Simulation summary

Pt1 S2 [P3̄m1, trigonal] | LDA | volume: 17 Å³/atom; vs lab value: volume = 18.26 Å³/atom (diffraction)
Al1 Au3 La1 Si1 [P2/m, monoclinic], at the lattice parameters of LaAu₃GaAl | r²SCAN | computed energy gap: 0.0 eV
Hf1 O6 Pb2 Zr1 [P4mm, tetragonal], external pressure of 7.5 GPa | HSE06@PBE | computed energy gap: 3.2 eV
Heusler Co₂FeIn [Fm3̄m, cubic] | CHGNet 0.3.0 (machine-learned potential) | volume: 13 Å³/atom; vs lab value: volume = 11.67 Å³/atom (diffraction)
Nb1 O8 Ti1 Zr2 [I4̄, tetragonal] | PBEsol | volume: 11 Å³/atom
Ag5 Cu1 Sn6 [P3̄m1, trigonal], -1.5% biaxial strain parallel to (0001) | LDA (VWN) | density of states within about 0.4 eV of the Fermi energy: 0.335 states/eV per atom
Al1 Ga2 O6 Sc1 [Cm, monoclinic], external pressure of 3 GPa | RPBE | volume: 11 Å³/atom
Ca1 O2 Sn1, 2D form, biaxially strained in plane by -0.8% | PBE | E_vac − E_CBM: 1.9 eV
α-cristobalite-like CO₂ | PBEsol | computed Eg^dir: 6.646 eV
Mg1 S1 Se1 Zn1 [P3m1, trigonal] | r²SCAN | directional harmonic mean hole mass ⟨1/mh*⟩⁻¹: 0.462 m₀
Fe1 Ni3 Pt3 V1 [P4̄m2, tetragonal] | PBE | density of states within about 0.2 eV of the Fermi energy: 0.889 states/eV per atom | spin polarization around the Fermi energy: -18.87 % | largest single-site spin moment (m_max): 3.126 Bohr magnetons
As2 Nb1 P2 W1 [Cm, monoclinic], +1.5% axial strain in the [001] direction | PET-OMat-S (machine-learned potential) | strain-induced change in total energy: 2.094 meV/atom | uniaxial stress σ (positive in tension): 3.082 GPa
Mg2CdO3 [Immm] | PBE | enthalpy of formation: -2.1 eV atom⁻¹
Ba1 O4 Rh1 Sr1 [I4mm, tetragonal], -2.4% biaxial strain parallel to (001) | PBEsol | a-axis lattice constant: 3.835 Å | lattice parameter c: 13.12 Å | crystal density: 6.748 g/cm^3 | average distance from each atom to its closest neighbor: 2.152 Å | shortest bond length from Sr to its first coordination sphere: 2.590 Å | maximum distance from Sr to its first-shell neighbors: 2.717 Å
InSbTe3 [Cm] | rev-vdW-DF2 | computed energy gap: 0.2 eV
InGaO3 [Cm], -1.5% uniaxial strain along [010] | PBEsol | a-axis lattice constant: 12.25 Å | b-axis lattice constant: 3.132 Å | lattice parameter c: 6.451 Å | crystal density: 6.492 g/cm^3 | average distance from each atom to its closest neighbor: 1.952 Å | shortest bond length from Ga to its first coordination sphere: 1.864 Å